First-principles data

B3LYP gives a neutral Al vacancy in La2FeAlO6 (R-3) (40-atom cell) (remark: not the ground state; doubtful) a computed largest gap near EF of 2.717 eV. mBJ predicts that a neutral cadmium-on-zinc antisite in ZnCdS2 (P-4m2) (32 atoms per supercell) has a computed largest gap near EF of 3.006 eV and a computed energy gap between occupied and unoccupied states of 3.006 eV. GGA-PBEsol predicts that SnHfS2Se2 (P3m1) has a computed largest gap near EF of 0.537 eV and a computed energy gap between occupied and unoccupied states of 0.537 eV. B3LYP gives a neutral vacancy on the tellurium sublattice (site 2 of 2) in Mo4S3Se3Te2 (Pm) (24 atoms per supercell) a computed largest gap near EF of 1.127 eV and a computed energy gap between occupied and unoccupied states of 1.127 eV. HSE06@PBE predicts that Zn2SSe (R3m) has a computed largest gap near EF of 2.597 eV and a computed energy gap between occupied and unoccupied states of 2.597 eV. r2SCAN+rVV10 gives Sn4S5Se3 (P1) a computed largest gap near EF of 0.897 eV and a computed energy gap between occupied and unoccupied states of 0.897 eV. Experiment gives SnS1.25Se0.75 (alloy, P-3m1) an optical gap of 1.71 eV (300 K, piezoreflectance). PBEsol+D3(BJ) gives Ga3InO6 (Cm) a computed largest gap near EF of 1.782 eV and a computed energy gap between occupied and unoccupied states of 1.782 eV. Experimentally, In0.5Ga1.5O3 (alloy, monoclinic beta-Ga2O3 type (dominant), C2/m) has a band gap of 4.55 eV (film). GGA-PBEsol predicts that a cadmium dopant on a gallium site (site 2 of 2) in defect chalcopyrite mercury gallium selenide (I-4) (1 of 10 replaced) has a computed largest gap near EF of 0.886 eV and a computed energy gap between occupied and unoccupied states of 0.000 eV. Measurements on undoped HgGa2Se4 (I-4) find a band gap of 1.95 eV (single crystal, photoelectric measurements). HSE06@PBE gives a neutral silicon-on-magnesium antisite (site 2 of 2) in Mg4GeSiO8 (P3m1) (28 atoms per supercell) a computed largest gap near EF of 2.545 eV and a computed energy gap between occupied and unoccupied states of 2.052 eV. revTPSS predicts that MnLi3O2F2 (Cmmm) has a computed largest gap near EF of 2.549 eV and a computed energy gap between occupied and unoccupied states of 2.549 eV. SCAN predicts that Ge substituting for P (next to 1 Al, 2 Ga and 1 In) in InGaAl2P4 (Pm) (25% Ge) has a computed largest gap near EF of 0.348 eV and a computed energy gap between occupied and unoccupied states of 0.000 eV. DFT-LDA predicts that TiSiC2 (P3m1) has a computed largest gap near EF of 0.690 eV and a computed energy gap between occupied and unoccupied states of 0.690 eV. vdW-DF predicts that an oxygen dopant on a nitrogen site (next to 4 Sc) in Sc2InN3 (P3m1) (dopant: O, 16.7%) (remark: doubtful: the moment doesn't fit the electron count, so bands are partly filled on this k-mesh) has a computed largest gap near EF of 1.458 eV and a computed energy gap between occupied and unoccupied states of 0.000 eV. PBEsol+D3 gives argutite (germanium dioxide) a computed largest gap near EF of 0.891 eV and a computed energy gap between occupied and unoccupied states of 0.891 eV. When GeO2 (P42/mnm) is measured, the band gap is 4.6 eV (rutile, single crystal, spectroscopic ellipsometry). vdW-DF2 predicts that a mercury dopant on a gallium site (site 6 of 8) in Ga4Se3S (P3m1) (1 of 24 replaced) has a computed largest gap near EF of 0.455 eV and a computed energy gap between occupied and unoccupied states of 0.000 eV. GGA-PBE gives TiSiN2O (Cc) a computed largest gap near EF of 2.547 eV and a computed energy gap between occupied and unoccupied states of 2.547 eV.